DFT results

According to SevenNet-l3i5 (machine-learned potential), silver hydrogen difluoride (AgHF2) (space group R-3m) has an elastic constant C44 of 4.31 GPa.
At the MACE-MPA-0 (machine-learned potential) level, Mg2Cu3Zn (space group R-3m) shows an elastic constant C44 of 36.53 GPa.
At the MACE-MPA-0 (machine-learned potential) level, LaMgSi (space group I41md) shows an elastic constant C44 of 31.87 GPa, a Poisson's ratio (Hill average) of 0.267, a longitudinal speed of sound in a polycrystal of 4.943 km/s, a transverse speed of sound in a polycrystal of 2.789 km/s and an elastic Debye temperature of 314.1 K.
In experiments on Ti (P6/mmm), the C44 is 70.5 GPa (300 K, measured polycrystal stiffness). In experiments on Ti (P63/mmc), the transverse speed of sound is 3.12 km/s (commercially pure). In experiments on Ti (hcp, P63/mmc), the longitudinal speed of sound is 6260 m/s. In experiments on Ti (phase not stated), the Debye temperature is 420 K (calorimetric, from low-temperature heat capacity). In experiments on Ti (α (hcp), P63/mmc), the Poisson's ratio is 0.33 (293 K). According to GFN1-xTB (tight binding), titanium (Ti) (space group P6/mmm) has an elastic constant C44 of 21.59 GPa, a Poisson's ratio (Hill average) of 0.369, a longitudinal speed of sound in a polycrystal of 6.779 km/s, a transverse speed of sound in a polycrystal of 3.092 km/s and an elastic Debye temperature of 394.4 K.
At the GGA-PBE level, B2 MgAu (space group Pm-3m) shows an elastic constant C44 of 53.47 GPa, a Poisson's ratio (Hill average) of 0.312, a longitudinal speed of sound in a polycrystal of 3.589 km/s, a transverse speed of sound in a polycrystal of 1.874 km/s and an elastic Debye temperature of 237.0 K.
As measured, NbAs (I41md) has a Debye temperature of 450 K (Weyl semimetal phase, single crystal, calorimetric, thermal relaxation calorimetry). At the PET-OMAD-S (machine-learned potential) level, niobium monoarsenide (NbAs) (space group I4_1md) shows an elastic constant C44 of 75.81 GPa, a Poisson's ratio (Hill average) of 0.291, a longitudinal speed of sound in a polycrystal of 5.612 km/s, a transverse speed of sound in a polycrystal of 3.045 km/s and an elastic Debye temperature of 391.9 K.
According to SevenNet-0 (machine-learned potential), Ba2Ag2PBi (space group P-6m2) has an elastic constant C44 of 15.19 GPa.
According to MACE-MPA-0 (machine-learned potential), Fe3Co2Ni (space group P4/mmm) has an elastic constant C44 of 132.3 GPa.